Calculated properties

When Co3Au3Ag2 (Pm) (on the lattice of Co3Au3In2) is calculated with HSE, the average DOS within approximately ±0.4 eV of the Fermi level is 0.288 states/eV per atom and the largest single-site spin moment (m_max) is 2.067 Bohr magnetons.
We ran LDA on MnFeCo2Ge2 (Pmc21) and found that its average DOS within approximately ±0.4 eV of the Fermi level is 0.893 states/eV per atom, its spin polarization near the Fermi level is -35.85 % and its largest single-site spin moment (m_max) is 2.905 Bohr magnetons.
When Mn3Cu2IrSi6 (C2/m) is calculated with HSE, the average DOS within approximately ±0.4 eV of the Fermi level is 0.257 states/eV per atom, the Hill-averaged shear modulus GH is 44.68 GPa, the modulus of elasticity (Hill average) is 125.5 GPa, the Poisson's ratio (Voigt–Reuss–Hill average) is 0.405, the polycrystalline P-wave velocity is 5.928 km/s and the S-wave velocity of the polycrystalline material is 2.374 km/s.
We ran HSE on Ca4FeNi2C5 (C2/m) (-1.5% biaxial strain in the (001) plane) (remark: not the ground state; doubtful: the run may have ended in a false, metastable or unconverged electronic or spin state) and found that its average DOS within approximately ±0.4 eV of the Fermi level is 0.163 states/eV per atom, its spin polarization near the Fermi level is -14.57 %, its largest single-site spin moment (m_max) is 2.974 Bohr magnetons, its strain energy per atom is 20.26 meV atom⁻¹ and its average in-plane stress (σxx + σyy)/2 (tensile > 0) is -1.758 GPa.
When V6MnCo (Cmmm) (at 10 GPa) is calculated with HSE, the average DOS within approximately ±0.4 eV of the Fermi level is 0.599 states/eV per atom.
When RuW3Ni2Cu2Al8 (Fmmm) is calculated with r²SCAN+rVV10, the average DOS within approximately ±0.4 eV of the Fermi level is 0.477 states/eV per atom.
When Cu2CdSnTe4 (Aem2) is calculated with BEEF-vdW, the average DOS within approximately ±0.4 eV of the Fermi level is 0.395 states/eV per atom.
When AgYPo2 (Imma) is calculated with LDA, the average DOS within approximately ±0.4 eV of the Fermi level is 0.255 states/eV per atom.
We ran v2-sregTM on LaNiNb2O7Br (P4/mmm) and found that its average DOS within approximately ±0.4 eV of the Fermi level is 0.149 states/eV per atom.
We ran r²SCAN on Ba2CaCu2Tl2O8 (I4/mmm) (at 12 GPa) and found that its average DOS within approximately ±0.4 eV of the Fermi level is 0.145 states/eV per atom.
We ran PBEsol+SOC on PtNi4 (I4/mmm) (spins alternating (100) planes) (remark: doubtful: a label or description may not fit the structure that was computed) and found that its average DOS within approximately ±0.4 eV of the Fermi level is 1.827 states/eV per atom, its largest single-site spin moment (m_max) is 0.533 Bohr magnetons, its maximum on-site orbital magnetic moment (absolute value) is 0.064 Bohr magnetons and its total energy minus that of the run with ferromagnetic starting moments is 21.84 meV per Ni atom.
When LaGa3 (I4/mmm) (on the lattice of YGa3) is calculated with r²SCAN+SOC, the average DOS within approximately ±0.4 eV of the Fermi level is 0.555 states/eV per atom.
When Hf3V4N7 (C2/m) (on the lattice of Hf3Nb4N7) is calculated with r²SCAN+SOC, the average DOS within approximately ±0.4 eV of the Fermi level is 0.267 states/eV per atom.
When FePt3 (I4/mmm) is calculated with r²SCAN (remark: not the ground state), the average DOS within approximately ±0.4 eV of the Fermi level is 0.900 states/eV per atom, the largest single-site spin moment (m_max) is 3.537 Bohr magnetons and the element-resolved orbital moment for the most magnetic element is 0.084 Bohr magnetons. Measurements on FePt3 (Pm-3m) find an ordered moment of 3.3 μB (for Fe, neutron diffraction).
When Co6IrGe4 (P3m1) is calculated with vdW-DF2, the average DOS within approximately ±0.4 eV of the Fermi level is 1.076 states/eV per atom, the spin polarization near the Fermi level is -32.85 % and the largest single-site spin moment (m_max) is 1.429 Bohr magnetons.
When MnAg10 (C2/m) (on the lattice of MnPd10) is calculated with GGA-PBEsol, the average DOS within approximately ±0.4 eV of the Fermi level is 0.296 states/eV per atom, the spin polarization near the Fermi level is -15.49 % and the largest single-site spin moment (m_max) is 3.718 Bohr magnetons.
We ran GGA-PBEsol on Ta4ReWMnCu (Pmm2) and found that its average DOS within approximately ±0.4 eV of the Fermi level is 0.574 states/eV per atom.
When Ir5Al7 (P3m1) (on the lattice of Ir5Co7) is calculated with mBEEF, the average DOS within approximately ±0.4 eV of the Fermi level is 0.399 states/eV per atom.
We ran r²SCAN on URe2 (Cmcm) and found that its average DOS within approximately ±0.4 eV of the Fermi level is 1.476 states/eV per atom.
We ran LDA on Pt2NiZn (Pmmm) (spins ferromagnetic) and found that its average DOS within approximately ±0.4 eV of the Fermi level is 1.109 states/eV per atom, its spin polarization near the Fermi level is -38.75 % and its largest single-site spin moment (m_max) is 0.619 Bohr magnetons.
When PbNb6S16 (Amm2) (at 4 GPa) is calculated with GFN1-xTB (tight binding) (remark: doubtful: it relaxed to a cell whose proportions differ from the given one's by over 8%), the average DOS within approximately ±0.4 eV of the Fermi level is 0.754 states/eV per atom.
When W2RuPt9 (P4/mmm) is calculated with HISS, the average DOS within approximately ±0.4 eV of the Fermi level is 0.604 states/eV per atom.
When AuAg5Sn6 (P-3m1) is calculated with TPSS, the average DOS within approximately ±0.4 eV of the Fermi level is 0.362 states/eV per atom.
We ran r²SCAN on Ir2Ga5 (C2/c) (-1% uniaxial strain along [010]) and found that its average DOS within approximately ±0.4 eV of the Fermi level is 0.167 states/eV per atom, its strain energy per atom is 0.955 meV atom⁻¹ and its uniaxial stress (tension positive) is -1.861 GPa.
We ran r²SCAN on Ba5Ga5Sn (P-6m2) (+2.4% biaxial strain in the (0001) plane) and found that its average DOS within approximately ±0.4 eV of the Fermi level is 0.366 states/eV per atom, its strain energy per atom is 5.050 meV atom⁻¹ and its average in-plane stress (σxx + σyy)/2 (tensile > 0) is 0.419 GPa.
When W5Mo7 (P2/m) (+2% biaxial strain in the (001) plane, other dimensions held) is calculated with r²SCAN-L (remark: doubtful), the average DOS within approximately ±0.4 eV of the Fermi level is 0.558 states/eV per atom.
When FePdCu2 (I-4m2) (spins parallel) is calculated with HISS, the average DOS within approximately ±0.4 eV of the Fermi level is 0.254 states/eV per atom, the spin polarization near the Fermi level is -21.34 % and the largest single-site spin moment (m_max) is 3.504 Bohr magnetons.
We ran r²SCAN on NbCo2Ag (P4/mmm) (P4/mmm order with 33% unlike pairs) and found that its average DOS within approximately ±0.4 eV of the Fermi level is 0.600 states/eV per atom and its total-energy difference E − E(ordered Fm-3m) is -45.74 meV atom⁻¹.
We ran r²SCAN on Mn5Co3Ni6 (Cm) and found that its average DOS within approximately ±0.4 eV of the Fermi level is 1.038 states/eV per atom, its spin polarization near the Fermi level is -14.84 % and its largest single-site spin moment (m_max) is 3.206 Bohr magnetons.
When Hf3ZrPd4Ge4 (Cm) is calculated with GGA-PBEsol, the average DOS within approximately ±0.4 eV of the Fermi level is 0.270 states/eV per atom.
We ran r²SCAN on Hf2Nb3CrN6 (P3m1) and found that its average DOS within approximately ±0.4 eV of the Fermi level is 0.381 states/eV per atom, its spin polarization near the Fermi level is -0.74 % and its largest single-site spin moment (m_max) is 2.510 Bohr magnetons.
When Sn4Hg4Te3Se5 (Cmm2) is calculated with rev-vdW-DF2, the average DOS within approximately ±0.4 eV of the Fermi level is 0.199 states/eV per atom.